Computed values

formula	space group	case	expt.	method	remark	result
strontium dialuminate (SrAl₄O₇)	C2/c	Mn_Al (site 1 of 2), 1/8 substitution	-	r2SCAN+rVV10	-	substitution energy 3.78 eV
orthorhombic barium metatitanate	-	-	volume = 12.87 Å³/atom (diffraction)	rigid-ion Morse (force field)	doubtful	volume 12.8 Å³ per atom
CdAg₄Ge₂S₇	Cc	Ca_Ag (site 4 of 4), 1/8 substitution	-	r2SCAN	-	lattice constant a 17.90 Å; lattice constant b 7.004 Å; lattice constant c 10.48 Å; mean distance from the doped site to its 4 nearest neighbours 2.799 Å; change in volume per atom 3.059 %
Ni₃Pd₃PtFe	P4̄m2	Al_Ni (next to 4 Ni, 4 Pd and 4 Pt), 1/12 substitution	-	r2SCAN	-	density of states within about 0.4 eV of the Fermi level 0.865 states/eV per atom; spin polarisation near the Fermi level -62.22 %; net spin moment of the cell 26.33 μB; largest spin moment on one atom 3.435 μB
In₂Ni₂Ca	C2/m	-	-	r2SCAN-L	-	density of states within about 0.2 eV of the Fermi level 0.632 states/eV per atom
Zn₇AuY₂	C222	Al_Zn (site 2 of 5), 1/21 substitution	-	r2SCAN	-	density of states within about 0.4 eV of the Fermi level 0.484 states/eV per atom
Al₈In₂As₅Sb₅	P1	-	-	N12	-	theoretical widest gap near the Fermi level 0.399 eV; theoretical gap between filled and empty levels 0.399 eV
Co₂BaP₂O₈	P3̄	V_P⁰, 39-atom supercell	-	LDA+U	-	net spin moment of the cell 23 μB; largest spin moment on one atom 3.030 μB
Ga₄InAsSb₄	Imm2	(100) facet, 4.3 Å slab	-	PBEsol	-	surface energy 0.46 J/m²
Cu2FeSnS4	I-42m	-	-	PBEsol+DMFT	not the ground state	largest lasting moment of a d shell in the paramagnet 3.785 μB; largest instantaneous moment of a d shell 3.836 μB
Ga₃InSe₄	-	Al_Ga (site 3 of 3) in a sheet, 1/12 substitution	-	PBEsol	-	theoretical widest gap near the Fermi level 1.875 eV; theoretical gap between filled and empty levels 1.875 eV
Pd₃Ni₂CoTi₆	Cmmm	-	-	SevenNet-l3i5 (machine-learned potential)	doubtful: it relaxed to a cell whose proportions differ from the given one's by over 8%	volume 14.8 Å³ per atom